{"compound": "Al₂CaSi₂", "space_group": "P-3m1", "method": "the RPA on formation and cohesion (on PBEsol's orbitals)", "atomisation energy per atom within the random phase approximation (RPA) [eV/atom]": 3.65, "ΔEf^RPA [eV/atom]": -0.32}
{"compound": "Ga₃Ru", "space_group": "P4₂/mnm", "method": "DFT-HSE06", "calculated smallest direct band-gap energy Eg,dir [eV]": 1.23}
{"compound": "TiFeN₂", "space_group": "R-3m", "method": "DFT-r2SCAN", "ΔEf [eV/atom]": -1.00}
{"compound": "MgPb₂TeO₆", "space_group": "R3", "experiment": "MgPb2TeO6 (Fm-3m): volume = 12.79 Å³/atom (diffraction)", "method": "DFT-r2SCAN", "atomic volume [A^3/atom]": 12.8}
{"compound": "Ta₂EuO₆", "space_group": "Pnma", "method": "DFT-r2SCAN", "density [g/cm^3]": 8.67, "E_compound − E_competing phases [meV atom⁻¹]": -34, "atomization energy per atom [eV/atom]": 7.19}
{"compound": "BaO", "space_group": "Cmcm", "experiment": "BaO (rocksalt, Fm-3m): band gap = 4.0 eV", "method": "DFT-HSE06", "calculated electronic band gap [eV]": 3.37}
{"compound": "ZrAg₂Rb₂S₄", "space_group": "C222", "method": "DFT-HSE06", "calculated electronic band gap [eV]": 2.96}
{"compound": "TlW2O5N", "space_group": "Ima2", "method": "DFT-r2SCAN", "calculated electronic band gap [eV]": 2.34}
{"compound": "PtRb₂H₆", "space_group": "Fm-3m", "method": "DFT-r2SCAN", "ΔEf [eV/atom]": -0.47}
{"compound": "Cr₂CsF₅", "space_group": "Cmmm", "method": "r2SCAN+U", "density [g/cm^3]": 4.43}
{"compound": "Be₅Mn", "space_group": "P-3m1", "method": "DFT-r2SCAN", "density [g/cm^3]": 3.21, "atomization energy per atom [eV/atom]": 3.78, "electronic density of states at the Fermi level N(EF) [per eV per atom]": 0.26}
{"compound": "SnInAgSe₄", "space_group": "I-4", "experiment": "SnInAgSe4 (tetragonal): band gap = 0.94 eV", "method": "DFT-HSE06", "calculated electronic band gap [eV]": 1.56}
{"compound": "trigonal iron thiogallate", "method": "r2SCAN+rVV10", "ΔEf [eV/atom]": -0.72}
{"compound": "tungsten thiotetrabromide", "space_group": "I4", "method": "r2SCAN+rVV10", "total magnetic moment per atom [μ_B/atom]": 0.00}
{"compound": "CaNaCsSiO₄", "space_group": "I-4", "method": "DFT-r2SCAN", "ΔEf [eV/atom]": -2.63}
{"compound": "ordered NaW₁.₅Mo₁.₅S₃", "space_group": "P-6", "method": "DFT-HSE06", "calculated smallest direct band-gap energy Eg,dir [eV]": 0.66}
{"compound": "orthorhombic silver tantalate", "method": "DFT-HSE06", "total magnetic moment per atom [μ_B/atom]": 0.00}
{"compound": "A-site-ordered perovskite Al₄Mn₃YO₁₂", "method": "DFT-r2SCAN", "density [g/cm^3]": 5.00, "E_compound − E_competing phases [meV atom⁻¹]": 5, "atomization energy per atom [eV/atom]": 6.05}
{"compound": "Mn₃YLa₂P₃O₃", "space_group": "Cmme", "method": "PBEsol+DMFT at 600 K", "relative spectral weight of the magnetic ions at the poorer edge of that gap [%]": 32}
{"compound": "Lu₈Na₃K₃O₁₅", "space_group": "P3m1", "method": "r2SCANh", "calculated electronic band gap [eV]": 3.76}
{"compound": "NH4FeS2", "space_group": "C2/m", "system": "transition: Néel", "method": "PBE linear response", "θCW (linear response) [K]": -2809, "magnon band width W_mag (linear-response method) [meV]": 278, "magnon velocity from linear response [km s⁻¹]": 116.1}
{"compound": "AlNaTe₂", "space_group": "I-42d", "method": "HSEsol", "atomic volume [A^3/atom]": 33.0}
{"compound": "LiAlC₂N₄", "space_group": "C2/c", "method": "r2SCAN+rVV10", "atomic volume [A^3/atom]": 9.7}
{"compound": "Nb₃Zr", "space_group": "Fm-3m", "experiment": "Zr0.25Nb0.75 (alloy): band gap = 0 eV (metallic, no gap)", "method": "DFT-r2SCAN", "calculated electronic band gap [eV]": 0.00}
{"compound": "ThHoAsS", "space_group": "P4/mmm", "method": "DFT-r2SCAN", "atomic volume [A^3/atom]": 23.9}
{"compound": "Au₆K₇", "space_group": "I4/mmm", "method": "DFT-PBE", "density [g/cm^3]": 5.28, "E_compound − E_competing phases [meV atom⁻¹]": 22, "atomization energy per atom [eV/atom]": 2.14, "electronic density of states at the Fermi level N(EF) [per eV per atom]": 0.19}
{"compound": "Ni₃SmGe₂", "space_group": "P6/mmm", "method": "DFT-PBE", "atomic volume [A^3/atom]": 15.5}
{"compound": "europium(II) hydride", "space_group": "Pnma", "method": "r2SCAN+rVV10", "total magnetic moment per atom [μ_B/atom]": 2.33}
{"compound": "vacancy-ordered double perovskite rubidium hexabromostannate", "space_group": "Fm-3m", "method": "HSEsol", "atomic volume [A^3/atom]": 33.5}
{"compound": "Be₂ThC₂", "space_group": "Fddd", "method": "DFT-PBE", "total magnetic moment per atom [μ_B/atom]": 0.00}
{"compound": "Ca3SiCl2", "space_group": "Pnma", "method": "a learned potential, on a structure that the potential relaxed and DFT didn't", "volume of the MLFF-optimized structure without DFT optimization [A^3/atom]": 27.36, "formation energy from a machine-learning potential on its own relaxed structure without DFT relaxation [eV/atom]": -1.496, "MLIP energy above competing phases (MLIP-relaxed structure, no DFT relaxation) [meV atom⁻¹]": 134}
{"compound": "NiEr₂Sb₂", "space_group": "R3m", "method": "DFT-r2SCAN", "atomic volume [A^3/atom]": 24.1}